Computed values

γ-trisilicon tetranitride in Fd$\bar{3}$m; LDA; mean atomic volume: 8.1 A^3/atom [observed: Si3N4 (P63/m): volume = 10.40 Å³/atom (295 K, diffraction)]
Sc$_{2}$GaN$_{3}$ in I4/mmm, +2% biaxial strain in the (001) plane; EV93; calculated energy gap: 0.68 eV
Ba$_{2}$MgSe$_{2}$I$_{2}$ in I4/mmm; PBEsol; mean atomic volume: 33.2 A^3/atom
CsBaBr$_{3}$ in R$\bar{3}$c; B3LYP; calculated energy gap: 5.73 eV
MgHg2Zn5S8 in P3m1; PBEsol; directionally averaged hole effective mass (harmonic mean): 0.428 m₀; polycrystalline shear modulus in the Voigt-Reuss-Hill approximation: 25.36 GPa; aggregate Young's modulus Y (VRH): 67.82 GPa; elastic stiffness constant C$_{11}$: 101.5 GPa; elastic stiffness constant C$_{12}$: 53.19 GPa
RaInO6I in P312, on the lattice of RaAlO6I; r²SCAN+D4 (remark: without LO-TO splitting); maximum zone-center phonon frequency (no LO-TO splitting): 757 cm⁻¹
Mg$_{2}$AgInSe$_{4}$ in I$\bar{4}$2m, +1.5% biaxial strain in the (100) plane, other dimensions held; HSE06; calculated min. direct gap: 2.075 eV; E$_{strain}$: 3.809 meV per atom; average of the two in-plane principal stresses (tension taken as positive): 1.442 GPa
ZrCu2Ga in Fm-3m; WC; electronic DOS in a window of about ±0.2 eV centered on the Fermi energy: 0.299 states/eV per atom; Fermi velocity averaged over the Fermi surface: 7.433 10⁵ m/s